DFT results

TiN by LDA => volume 9 Å3/atom [experimental value: volume 9.49 Å³/atom (diffraction)]